DFT results

monoclinic Sn3O4 (P21/c), (100) biaxial strain, ε = -1.5%; r²SCAN+rVV10; theoretical lowest direct band-gap energy E_dir: 2.246 eV
orthorhombic PdNO2F6 (Cmmm); rev-vdW-DF2; ΔEf: -0.93 eV per atom
SnS2 (Fd-3m); WC; theoretical electronic band gap: 1.13 eV [expt.: SnS2 (P-3m1): band gap = 2.34 eV (indirect absorption edge at 5-300 K)]
tetragonal Ni5Al (P4/mmm); PBEsol; density: 8.186 g/cc; average distance from each atom to its closest neighbor: 2.410 Å; length of lattice vector a: 2.877 Å; length of lattice vector c: 7.851 Å; avg. NN distance at the Ni site (10 neighbors): 2.452 Å
tetragonal Ba2ScTaO6 (P4/mmm), uniaxial strain ε = -0.5% along [001]; PBEsol; theoretical lowest direct band-gap energy E_dir: 1.136 eV [expt.: unstrained Ba2ScTaO6 (Fm-3m): band gap = 4.66 eV (powder, diffuse reflectance)]
tetragonal V3Cr2 (I4/mmm); HSE06 (remark: doubtful: it includes the strain energy of another functional's geometry); ΔEf: 0.33 eV per atom
hexagonal Sr2In (P-62m); r²SCAN+SOC; V/N: 40.2 Å³/atom
monoclinic MgNi2O3 (C2/c); HSE06 (remark: not the ground state); net magnetization: 0.67 μB/atom
rhombohedral SrBi2TiO6 (R3); HSE06 (remark: doubtful: it includes the strain energy of another functional's geometry); ΔEf: -2.11 eV per atom
Pd6CoSi7 (P4/mmm), on the lattice of Ni6CoSi7; r2SCAN; electronic density of states near the Fermi level (within about 0.4 eV): 0.261 states/eV per atom
monoclinic Ag3CoCu6Al2 (Cm), in the Ru3CoCu6Al2 lattice; PBEsol; electronic density of states near the Fermi level (within about 0.4 eV): 0.483 states/eV per atom; spin polarisation of the electronic states near the Fermi level: -33.01 %; max. atomic spin moment ms: 1.401 Bohr magnetons
tetragonal Ti2Ru2In (P4/mbm); PBEsol; V/N: 15.9 Å³/atom
TaCoSi (R-3m); r²SCAN-L (remark: doubtful: the gap is so narrow that the bands may be inverted); reciprocal of the direction-averaged inverse hole effective mass: 1.355 mₑ
La6O6SeS2 (P-31m); r2SCAN; theoretical lowest direct band-gap energy E_dir: 3.252 eV
trigonal Sc3Sb2Te (P-3m1); MACE-MPA-0 (machine-learned potential) (remark: without LO-TO splitting); maximum zone-center phonon frequency (no LO-TO splitting): 208 cm-1
3R-Nb2CS2, uniaxial strain ε = +1.6% along [11-20]; r²SCAN+D3(BJ); electronic density of states near the Fermi level (within about 0.2 eV): 0.313 states/eV per atom; E_strain: 3.092 meV/atom; axial stress under uniaxial loading (tensile positive): 4.017 GPa
trigonal KMnBiCl6 (P312); r2SCAN; electron band mass: 1.19 mₑ
monoclinic La3Sc3P2As3Sb (Cm); PBEsol; ΔEf: -1.32 eV per atom
AlB2-type NbB2 (P6/mmm), +3% shear strain between [11-20] and [0001]; SevenNet-l3i5 (machine-learned potential); E_strain: 4.179 meV/atom; shearing stress (τ): 4.761 GPa
In3Al2P4As (Imm2); B3PW91; theoretical electronic band gap: 2.28 eV
cubic Ta3Ni (Pm-3n); AM05; V/N: 15.9 Å³/atom
As4Se2S3 (C2/c), -3.6% uniaxial strain along [100], other dimensions held; MGGAC; strong-absorption edge at α = 10 × 10⁴ cm⁻¹: 2.274 eV; 589 nm reflectivity: 30.80 %; index of refraction at 589 nm: 3.447; index of refraction at 193 nm: 2.101; imaginary refractive index (193 nm): 1.797
HfTiRuCo (P4mm); PBEsol; electronic density of states near the Fermi level (within about 0.2 eV): 0.782 states/eV per atom; Fermi velocity averaged over the Fermi surface: 2.981 10⁵ m/s
rhombohedral Sb2Te3; r²SCANh; theoretical electronic band gap: 0.50 eV [expt.: band gap = 0.24 eV (rhombohedral tetradymite-type, 300 K, tunnelling spectroscopy)]
rhombohedral Ge4Sb2S7 (R-3m), uniaxial strain ε = -2% along [1-100]; rev-vdW-DF2; V/N: 21.4 Å³/atom
Zn6S3Se2Te (R3m); Stillinger-Weber (force field); incompressibility: 92 GPa
orthorhombic Hf4Mn (Ibam); rMS-RPBEl; electronic density of states near the Fermi level (within about 0.2 eV): 1.095 states/eV per atom; spin polarisation of the electronic states near the Fermi level: -8.26 %; max. atomic spin moment ms: 1.398 Bohr magnetons
monoclinic In2Ga2SSe5 (Cm); r²SCAN+D3(BJ); ΔEf: -0.62 eV per atom
ReNiSn (P-43m); LDA; electronic density of states near the Fermi level (within about 0.4 eV): 1.084 states/eV per atom; max. atomic spin moment ms: 0.000 Bohr magnetons
orthorhombic IrRh2Fe3Pt2 (Fmmm), in the IrRh2Fe3Co2 lattice; PBEsol; net magnetization: 1.11 μB/atom
monoclinic Y4AlSiNO8 (P21/c); LDA (remark: doubtful: it includes the strain energy of another functional's geometry); ΔEf: -3.56 eV per atom
rhombohedral MgTi3Fe8 (R3m); r2SCAN (remark: doubtful); density: 6.346 g/cc; average distance from each atom to its closest neighbor: 2.550 Å; length of lattice vector a: 4.843 Å; length of lattice vector c: 23.75 Å; avg. NN distance at the Ti site (16 neighbors): 2.871 Å